| crystal | symmetry | case | functional | volume [Å³/atom] | experiment |
|---|---|---|---|---|---|
| ZrGeTe | P4/nmm | - | PBE | 22.9 | volume 21.42 Å³/atom (diffraction) |
| In8Te2Se3S3 | Pm | +0.5% biaxial strain in the (001) plane | PBE+D3(BJ) | 29.7 | - |
| Al6P5As | Cm | - | PET-OMAD-S (machine-learned potential) | 20.8 | - |
| CoPtPdZn | Pmm2 | +1% biaxial strain in the (100) plane | PBE | 14.2 | - |
| Cd2Hg3Se3Te2 | R3m | - | MACE-MPA-0 (machine-learned potential) | 33.3 | - |
| MnNiP | P-62m | -1.6% biaxial strain in the (11-20) plane | PBEsol | 10.8 | - |
| CoRuGeSi | P4mm | - | LDA | 12.5 | - |
| B2 LiAu | - | - | LDA | 13.9 | - |
| SnSi5C4Ge2 | P3m1 | -0.5% uniaxial strain along [1-100] | PBE | 14.5 | - |
| ZnCdSn2O6 | R3 | - | PBE | 12.7 | - |
| La2Y2Lu2O9 | P3m1 | +2.4% uniaxial strain along [0001] | r2SCAN | 14.4 | - |
| 2H delafossite CuInO2 | - | at 8 GPa | PBE | 13.3 | CuInO2 (R-3m) at ambient pressure: volume 13.60 Å³/atom (diffraction) |
| beta-CsCl | - | - | WC | 40.9 | volume 43.24 Å³/atom (diffraction) |
| MgZn2O3 | I-4m2 | - | rigid-ion Morse (force field) | 11.8 | - |
| Zr2CSn MAX phase | P63/mmc | +1.5% biaxial strain in the (0001) plane | PET-OMat-S (machine-learned potential) | 18.6 | - |
| Ti4PdPt3Si4 | P-43m | - | PET-MAD-S 1.6 (machine-learned potential) | 16.7 | - |
| TaPbSe2 | P-6m2 | at 2 GPa | revPBE | 24.6 | TaPbSe2 (P-6m2) at ambient pressure: volume 23.96 Å³/atom (diffraction) |
| ZnCu2 | I4/mmm | -1% biaxial strain in the (001) plane | PBE | 12.7 | - |
| AuSbPBr | P3m1 | - | PBE+D3(BJ) | 25.3 | - |
| ordered Cd0.5Mg0.5Te | P3m1 | - | PBEsol | 33.8 | - |
| TaNbMo2C2 | P3m1 | - | PET-OMat-S (machine-learned potential) | 13.3 | - |
| vacancy-ordered double perovskite Cs2TeCl6 | - | - | PET-OMAD-S (machine-learned potential) | 31.6 | volume 31.65 Å³/atom (diffraction) |
| Na2Se | P63/mmc | at 0.5 GPa | r2SCAN+SOC | 22.2 | Na2Se (Fm-3m) at ambient pressure: volume 26.31 Å³/atom (diffraction) |
| Li2CaMgAsPO8 | P3 | - | MACE-MPA-0 (machine-learned potential) | 11.3 | - |